HSE06 hybrid DFT gives tetragonal InGaAsBi (P4̄m2) (remark: without LO-TO splitting) a highest zone-center phonon of 232 cm-1.
TPSS gives orthorhombic GaIn₅P₅Sb (Pmm2) (remark: doubtful: it includes the strain energy of another functional's geometry) a formation energy of -0.17 eV/atom.
DFT (PBEsol) predicts that orthorhombic ZrTa₂AsP₂ (Amm2) has a volume of 16.9 Å³/atom.
r2SCAN meta-GGA predicts that tetragonal SnIn₂Se (I4̄2d) (remark: without LO-TO splitting) has a highest zone-center phonon of 195 cm-1.
MS2 gives tetragonal CuAu₂ (I4/mmm) a density of states within about 0.2 eV of the Fermi level of 0.306 states/eV per atom and a mean Fermi velocity of 10.43 10⁵ m/s.
optB88-vdW gives trigonal Hf₃Se₄Te₂ (P3̄m1) a volume of 27.3 Å³/atom.
DFT (PBEsol) gives Ba2SnGe (Amm2) (remark: without LO-TO splitting) a highest zone-center phonon of 165 cm-1.
DFT (PBEsol) predicts that orthorhombic ordered Si₀.₅Ge₀.₅ (Pmma) (remark: without LO-TO splitting) has a highest zone-center phonon of 480 cm-1. When Si0.5Ge0.5 (diamond-type random alloy, Fd-3m) is measured, the highest zone-centre phonon is 490 cm⁻¹ (film, 300 K, Raman scattering).
DFT-LDA predicts that orthorhombic CaCs₂Te₂ (Ibam) has a formation energy of -1.28 eV/atom.
HSE06 hybrid DFT gives monoclinic Pb₂HgBr₄ (C2/m) a calculated smallest direct gap of 2.096 eV and a hole mass (harmonic mean over directions) of 0.428 m_e.
OFR2 predicts that rhombohedral Tl₂CaO₂ (R3̄m) (remark: doubtful) has an electron effective mass of 0.89 m_e.
MACE-MPA-0 (machine-learned potential) predicts that tetragonal TiNb₂Mg (P4/mmm) has an elastic constant C11 of 201.7 GPa, an elastic constant C12 of 69.93 GPa, an elastic constant C13 of 88.32 GPa, an elastic constant C33 of 192.7 GPa and an elastic constant C44 of 61.34 GPa.
DFT (PBEsol) predicts that trigonal NbSi₅C₆ (P3m1) has a volume of 11.0 Å³/atom.
r2SCAN+D3(BJ) predicts that monoclinic LuBrI₂ (P2₁/m) (under biaxial strain of -1.5% in the (010) plane) has an energy relative to the unstrained cell of 1.120 meV/atom and a mean in-plane stress, positive in tension of -0.344 GPa.
HSE06 hybrid DFT gives orthorhombic Mo₂ZrTaP₄ (Amm2) a density of states within about 0.2 eV of the Fermi level of 0.237 states/eV per atom.
r2SCAN meta-GGA predicts that rhombohedral SnAuNi₃Ag (R3m) has a density of 11.12 g/cm³, a mean distance to the nearest neighbour of 2.564 Å, a lattice constant a of 4.863 Å, a lattice constant c of 13.12 Å, a mean distance from Ni to its 6 nearest neighbours of 2.487 Å and a mean distance from Au to its 6 nearest neighbours of 2.599 Å.